DFT results

ordered AgIn0.5Ga0.5S2 in I-4, #82 by GGA-PBE → cell parameter a 5.849 angstrom, c-axis lattice parameter 11.08 angstrom, density ρ 4.631 g/cm3, average nearest-neighbor distance 2.406 angstrom, shortest bond length from In to its first coordination sphere 2.509 angstrom, longest In bond length in the first coordination shell 2.509 angstrom
pyrite-type PdSe2 by rev-vdW-DF2 → cell parameter a 6.226 angstrom, density ρ 7.274 g/cm3, average nearest-neighbor distance 2.511 angstrom, shortest bond length from Pd to its first coordination sphere 2.604 angstrom, longest Pd bond length in the first coordination shell 2.604 angstrom [observed: PdSe2 (distorted pyrite-type orthorhombic, Pbca): density 6.77 g/cm³]
ZrPbS in P4/nmm, #129, biaxial ε∥ = -4.5%, (001) plane by GGA-PBEsol → cell parameter a 3.796 angstrom, c-axis lattice parameter 8.311 angstrom, density ρ 9.164 g/cm3, average nearest-neighbor distance 2.654 angstrom, shortest bond length from S to its first coordination sphere 2.638 angstrom, longest S bond length in the first coordination shell 2.765 angstrom
CuPt-type GaAs0.5Sb0.5 by GGA-PBEsol → cell parameter a 4.169 angstrom, c-axis lattice parameter 20.45 angstrom, density ρ 5.440 g/cm3, average nearest-neighbor distance 2.504 angstrom
NdPr4Ni2Zn3 in P4/mmm, #123 by GGA-PBE → cell parameter a 3.632 angstrom, c-axis lattice parameter 18.18 angstrom
Ti2CO2 in I-4m2, #119 by GGA-PBEsol → cell parameter a 3.263 angstrom, c-axis lattice parameter 11.85 angstrom, density ρ 3.679 g/cm3, average nearest-neighbor distance 1.873 angstrom, shortest bond length from C to its first coordination sphere 2.034 angstrom, longest C bond length in the first coordination shell 2.034 angstrom
Sn2GeTe3 in P-3m1, #164, biaxial ε∥ = +1%, (11-20) plane by GGA-PBEsol → cell parameter a 4.348 angstrom, c-axis lattice parameter 10.95 angstrom, density ρ 6.471 g/cm3, average nearest-neighbor distance 3.061 angstrom, shortest bond length from Ge to its first coordination sphere 2.986 angstrom, longest Ge bond length in the first coordination shell 3.011 angstrom
InGaN2 in P-4m2, +3% uniaxial strain along [001] by GGA-PBEsol → cell parameter a 3.300 angstrom, c-axis lattice parameter 4.927 angstrom, density ρ 6.578 g/cm3, average nearest-neighbor distance 2.019 angstrom, shortest bond length from Ga to its first coordination sphere 1.976 angstrom, longest Ga bond length in the first coordination shell 1.976 angstrom
Ni2GaAl2Pb5 in Imm2, #44 by GGA-PBE → cell parameter a 3.465 angstrom, b-axis length 21.90 angstrom, c-axis lattice parameter 6.450 angstrom
Mn5Si3-type Y5Si3, uniaxial strain ε = -1% along [0001] by r²SCAN → cell parameter a 8.467 angstrom, c-axis lattice parameter 6.334 angstrom, density ρ 4.466 g/cm3, average nearest-neighbor distance 2.945 angstrom, shortest bond length from Y to its first coordination sphere 2.910 angstrom, longest Y bond length in the first coordination shell 3.780 angstrom [observed: unstrained Y5Si3 (P63/mcm): a = 8.403, c = 6.303 Å, density 4.56 g/cm³ (X-ray)]
YMn2Ge2C in P4/mmm, #123 by GGA-PBE → cell parameter a 3.917 angstrom, c-axis lattice parameter 5.456 angstrom, density ρ 7.063 g/cm3, average nearest-neighbor distance 2.253 angstrom, shortest bond length from Mn to its first coordination sphere 1.958 angstrom, longest Mn bond length in the first coordination shell 1.958 angstrom
CaMgZn4As4 in P2/m, -2.4% biaxial strain in the (001) plane by GGA-PBEsol → cell parameter a 6.636 angstrom, b-axis length 3.987 angstrom, c-axis lattice parameter 7.155 angstrom, density ρ 5.488 g/cm3, average nearest-neighbor distance 2.549 angstrom, shortest bond length from Zn to its first coordination sphere 2.457 angstrom
orthorhombic NiGe in Pnma, +2% biaxial strain in the (001) plane by GGA-PBEsol → cell parameter a 5.427 angstrom, b-axis length 3.508 angstrom, c-axis lattice parameter 5.603 angstrom, density ρ 8.178 g/cm3, average nearest-neighbor distance 2.337 angstrom, shortest bond length from Ni to its first coordination sphere 2.337 angstrom [observed: NiGe (Pnma): a = 5.381, b = 3.428, c = 5.811 Å (diffraction, on the paper's own axes)]
ordered Sn0.5Ge0.25Si0.25 in P3m1, #156, uniaxial strain ε = +3% along [0001] by GGA-PBE → cell parameter a 4.251 angstrom, c-axis lattice parameter 7.460 angstrom, density ρ 4.810 g/cm3, average nearest-neighbor distance 2.631 angstrom, shortest bond length from Ge to its first coordination sphere 2.562 angstrom, longest Ge bond length in the first coordination shell 2.738 angstrom
KNiPO4 in Pna21, #33 by PBE+U → cell parameter a 8.721 angstrom, b-axis length 9.374 angstrom, c-axis lattice parameter 4.987 angstrom [observed: a = 8.64, b = 9.28, c = 4.93 Å (diffraction, on the paper's own axes)]
AlGa2P3 in Imm2, #44, at p = 8 GPa by r²SCAN → cell parameter a 3.765 angstrom, b-axis length 11.29 angstrom, c-axis lattice parameter 5.319 angstrom, density ρ 3.810 g/cm3, average nearest-neighbor distance 2.303 angstrom
MoReS2Te2 in Imm2, #44, biaxial ε∥ = +2.4%, (001) plane by r²SCAN → cell parameter a 7.192 angstrom, b-axis length 7.523 angstrom, c-axis lattice parameter 9.972 angstrom, density ρ 7.405 g/cm3, average nearest-neighbor distance 2.499 angstrom, shortest bond length from Re to its first coordination sphere 2.343 angstrom
GaBSiO in P3m1, #156, at p = 10 GPa by GGA-PBEsol → cell parameter a 3.241 angstrom, c-axis lattice parameter 5.336 angstrom, density ρ 4.264 g/cm3, average nearest-neighbor distance 1.794 angstrom, mean bond length between the Si site and its 3 nearest neighbours 1.978 angstrom
RbFe2S3 in Cmcm, #63, uniaxial strain ε = +0.8% along [100] by GGA-PBE → cell parameter a 9.251 angstrom, b-axis length 11.52 angstrom, c-axis lattice parameter 5.171 angstrom, density ρ 3.535 g/cm3, average nearest-neighbor distance 2.361 angstrom, shortest bond length from S to its first coordination sphere 2.134 angstrom [observed: RbFe2S3 (Cmcm): a = 9.22, b = 11.243, c = 5.445 Å (powder X-ray diffraction, on the paper's own axes)]
BiNiO3 in R3c, +1% biaxial strain in the (0001) plane by GGA-PBEsol → cell parameter a 5.479 angstrom, c-axis lattice parameter 12.92 angstrom, density ρ 9.365 g/cm3, average nearest-neighbor distance 2.034 angstrom, shortest bond length from Bi to its first coordination sphere 2.373 angstrom, longest Bi bond length in the first coordination shell 2.395 angstrom
ordered In0.5Al0.5P0.5As0.5 in P3m1, #156, biaxial ε∥ = -2.4%, (0001) plane by GGA-PBE → cell parameter a 4.010 angstrom, c-axis lattice parameter 6.889 angstrom, density ρ 4.288 g/cm3, average nearest-neighbor distance 2.473 angstrom, shortest bond length from P to its first coordination sphere 2.426 angstrom, longest P bond length in the first coordination shell 2.575 angstrom
NaYAsBr in P4/mmm, #123, biaxial ε∥ = -1%, (001) plane by GGA-PBEsol → cell parameter a 4.003 angstrom, c-axis lattice parameter 5.995 angstrom, density ρ 4.610 g/cm3, average nearest-neighbor distance 2.831 angstrom, shortest bond length from Na to its first coordination sphere 2.831 angstrom, longest Na bond length in the first coordination shell 2.997 angstrom
WMoN2 in P-3m1 by GGA-PBEsol → cell parameter a 2.832 angstrom, c-axis lattice parameter 5.694 angstrom, density ρ 12.92 g/cm3, average nearest-neighbor distance 2.166 angstrom
ordered Zr0.5Ti0.5Si2 in F222, #22, uniaxial strain ε = +1% along [001] by GGA-PBEsol → cell parameter a 4.911 angstrom, b-axis length 8.415 angstrom, c-axis lattice parameter 8.813 angstrom, density ρ 4.586 g/cm3, average nearest-neighbor distance 2.603 angstrom, shortest bond length from Ti to its first coordination sphere 2.631 angstrom
GeSi3 in P3m1 by GGA-PBE → cell parameter a 3.903 angstrom, c-axis lattice parameter 6.446 angstrom, density ρ 3.064 g/cm3, average nearest-neighbor distance 2.389 angstrom
Li6GeWS8 in P-42m by GGA-PBE → cell parameter a 6.073 angstrom, c-axis lattice parameter 11.95 angstrom, density ρ 2.090 g/cm3, average nearest-neighbor distance 2.314 angstrom
RbOH in P21/m, #11 by GGA-PBEsol → cell parameter a 4.151 angstrom, b-axis length 4.120 angstrom, c-axis lattice parameter 5.953 angstrom, density ρ 3.452 g/cm3, average nearest-neighbor distance 1.571 angstrom, cell angle beta (conventional cell) 104.4 ° [observed: density 3.203 g/cm³ (284 K)]
B2 CsCl by GGA-PBE → cell parameter a 4.204 angstrom, density ρ 3.763 g/cm3, average nearest-neighbor distance 3.641 angstrom [observed: a = 4.12 Å (cubic CsCl type, quoted experimental value), density 3.988 g/cm³ (single crystal, 298 K)]
Si6C5Ge in Cm by GGA-PBEsol → cell parameter a 16.96 angstrom, b-axis length 3.149 angstrom, c-axis lattice parameter 5.289 angstrom, density ρ 3.540 g/cm3, average nearest-neighbor distance 1.928 angstrom, cell angle beta (conventional cell) 90.22 °
Zn2SeTe in Pm, -0.75% biaxial strain in the (001) plane by r²SCAN → cell parameter a 7.150 angstrom, b-axis length 4.142 angstrom, c-axis lattice parameter 10.23 angstrom, density ρ 5.545 g/cm3, average nearest-neighbor distance 2.496 angstrom, shortest bond length from Te to its first coordination sphere 2.600 angstrom
Ta3W2C5 in I4/mmm, #139 by GGA-PBE → cell parameter a 3.137 angstrom, c-axis lattice parameter 22.24 angstrom, density ρ 14.73 g/cm3, average nearest-neighbor distance 2.208 angstrom, shortest bond length from Ta to its first coordination sphere 2.195 angstrom, longest Ta bond length in the first coordination shell 2.262 angstrom
karrooite (MgTi2O5) in Cmcm by GGA-PBE → cell parameter a 3.755 angstrom, b-axis length 9.814 angstrom, c-axis lattice parameter 10.12 angstrom, density ρ 3.565 g/cm3, average nearest-neighbor distance 1.900 angstrom, shortest bond length from O to its first coordination sphere 1.814 angstrom [observed: a = 3.739, b = 9.719, c = 10.016 Å (powder XRD, on the paper's own axes), density 3.58 g/cm³]